Calculated properties

We ran r2SCAN+D4 on GaIn3Se4 (space group P3m1) and found that its calculated electronic band gap is 0.7 eV.
When Mo2SSe3 (space group P-3m1) is calculated with r2SCAN+D3(BJ), the calculated electronic band gap is 0.7 eV.
When gamma-GaSe (space group R3m) (+0.8% biaxial strain in the (0001) plane) is calculated with PBEsol+D3(BJ), the calculated electronic band gap is 0.5 eV. In experiments on unstrained GaSe (R3m), the band gap is 2.0 eV.
We ran TPSS on TiP (space group P63/mmc) and found that its calculated electronic band gap is 0.0 eV.
When silicon carbide (space group P3m1) ((10-10) biaxial strain, ε = -1.2%) is calculated with PBE+D4, the calculated electronic band gap is 1.8 eV. Experimentally, unstrained SiC (3C) has a band gap of 2.3 eV (indirect; same value listed for 0 K and room temperature).
When L12 Ni3Mn (space group Pm-3m) ([111] axis strained by +2%, remaining dimensions unchanged) is calculated with DFT (PBE), the calculated electronic band gap is 0.0 eV. As measured, unstrained Ni3Mn (ordered fcc, Pm-3m) has a band gap of 0 eV (metallic, no gap).
When In2PSb (space group P-4m2) is calculated with PBE0, the calculated electronic band gap is 0.8 eV.
We ran HSE06@PBE on W4S7Se (space group Pm) and found that its calculated electronic band gap is 1.3 eV.
We ran DFT (PBEsol) on Al2CoRu (space group I4/mmm) and found that its calculated electronic band gap is 0.0 eV.
We ran DFT (PBEsol) on GeSi3O8 (space group C2/m) (+0.75% biaxial strain in the (100) plane) and found that its calculated electronic band gap is 3.7 eV.
When a free-standing 2D crystal of GeSb2Se2Te2 (in-plane εxx = εyy = +1.2%) is calculated with HSEsol, the calculated electronic band gap is 0.7 eV.
We ran DFT (PBE) on lithium bismuthate (space group R-3c) and found that its calculated electronic band gap is 0.6 eV. Measurements on LiBiO3 (Pccn) find an optical gap of 1.8 eV (diffuse reflectance).